Formula; Space group; System; Method; Remark; Result; experiment
rutile SnO2; -; -; rigid-ion Morse (force field); without LO-TO splitting; top zone-centre optical mode 857 cm^-1; highest zone-centre phonon 779.5 cm⁻¹ (rutile, powder, 80 K, Raman spectroscopy)
monoclinic Ti3Mo5CN7; #8; +1.2% isotropic strain within the (010) plane; PBE; -; "distance from titanium to the furthest atom in its first coordination sphere 2.207 Å; strain perpendicular to the (010) plane -0.847 %"; -